| Crystal | Symmetry | System | Method | Result | measured |
|---|---|---|---|---|---|
| TaRhO4 | Cmmm | - | r²SCAN | density of states within about 0.2 eV of the Fermi level 0.064 states/eV per atom | - |
| Ag2NiGeS4 | I-4 | - | AM05 | density of states within about 0.2 eV of the Fermi level 0.595 states/eV per atom; spin polarisation near the Fermi level -47.85 %; largest spin moment on one atom 0.989 μB | - |
| SrAg2GaIn | Imm2 | - | DFT-LDA | density of states within about 0.2 eV of the Fermi level 0.508 states/eV per atom | - |
| MgAuCa2 | P4/mmm | in the unit cell of Ca2AuAg | DFT-LDA | density of states within about 0.2 eV of the Fermi level 0.730 states/eV per atom; mean Fermi velocity 4.911 10⁵ m/s | - |
| InPtTi6 | Pm-3 | - | HSE | density of states within about 0.2 eV of the Fermi level 0.595 states/eV per atom | - |
| Co4YMg | F-43m | - | HSEsol | density of states within about 0.2 eV of the Fermi level 0.319 states/eV per atom; spin polarisation near the Fermi level 22.08 %; largest spin moment on one atom 1.840 μB | ordered moment = 1 μB (for Co, spontaneous magnetization per Co atom) |
| MoP2 | Cmc2_1 | -1.5% strain along [100], no Poisson relaxation | r²SCAN | density of states within about 0.2 eV of the Fermi level 0.150 states/eV per atom; energy relative to the unstrained cell 3.365 meV/atom; uniaxial stress, positive in tension -5.006 GPa | - |
| AlCuV2 | P4/mmm | - | DFT-LDA | density of states within about 0.2 eV of the Fermi level 0.886 states/eV per atom; mean Fermi velocity 3.097 10⁵ m/s | - |
| In2S | P-3m1 | - | WC | density of states within about 0.2 eV of the Fermi level 0.298 states/eV per atom; mean Fermi velocity 8.382 10⁵ m/s | - |
| ScAgZnAl | F-43m | - | r²SCAN | density of states within about 0.2 eV of the Fermi level 0.285 states/eV per atom; mean Fermi velocity 8.417 10⁵ m/s; Drude plasma energy (mean over directions) 5.657 eV; resistivity times mean free path, ρλ (mean over directions) 12.98 10⁻¹⁶ Ω m² | - |
| HfTa3Nb4 | P4/mmm | - | DFT-LDA | density of states within about 0.2 eV of the Fermi level 1.550 states/eV per atom | - |
| AlW6Ge | Pm-3 | - | r2SCAN+SOC | density of states within about 0.2 eV of the Fermi level 0.434 states/eV per atom | - |